| Formula | Space group | Case | Method | Remark | Calculated band gap [eV] | measured |
|---|---|---|---|---|---|---|
| tetragonal Ni2LaC4 | I41/amd | - | HSE06 | - | 0.00 | - |
| trigonal Mo2InRbO8 | P-3m1 | - | r2SCAN-L | - | 4.37 | - |
| hexagonal Fe3Cr | P63/mmc | - | PBEsol | - | 0.00 | - |
| akimotoite (MgSiO3) | R-3 | - | DD-RSH-CAM | - | 10.27 | MgSiO3 (enstatite, Pbca): band gap = 8.8 eV (300 K, normal-incidence specular reflectance) |
| hexagonal Pb8SSe7 | P-6m2 | - | SCAN0 | - | 2.47 | - |
| Pb3SnHgSe5 | R3m | - | r2SCAN | - | 0.40 | - |
| KrF3 | P21/c | - | GW (G0W0 from PBEsol) | - | 6.29 | - |
| tetragonal Ni4AgPtFe2 | P4/mmm | - | HISS | - | 0.00 | - |
| orthorhombic Ni2Co3IrTa2 | Cmmm | - | mBEEF | - | 0.00 | - |
| LiSb3O4Br2 | Amm2 | on the lattice of LiSb3O4Cl2 | HSE06 | - | 2.43 | - |
| hexagonal ZnAuPt2Ba4 | P-6m2 | biaxially strained by +1.6% in the (11-20) plane | HSE06 | - | 0.00 | - |
| tetragonal CaTiO3 | I4/mcm | +0.8% uniaxial strain along [100] | PBEsol | - | 2.32 | unstrained CaTiO3 (Pnma): band gap = 3.4 eV (single crystal) |
| tetragonal PtCo2Hf2 | P4/mbm | - | PBEsol+SOC | - | 0.00 | - |
| monoclinic Bi5Y6S | C2/m | - | PBEsol | - | 0.00 | - |
| tetragonal PtCo2W | I-4m2 | magnetic ordering: ferromagnetic | r2SCAN | - | 0.00 | - |
| Sn2Pb2HgS5 | Cm | on the lattice of Sn2Pb2HgSe5 | HSE06 | doubtful: a control may not isolate what it is meant to, or may not be quite as described | 0.63 | - |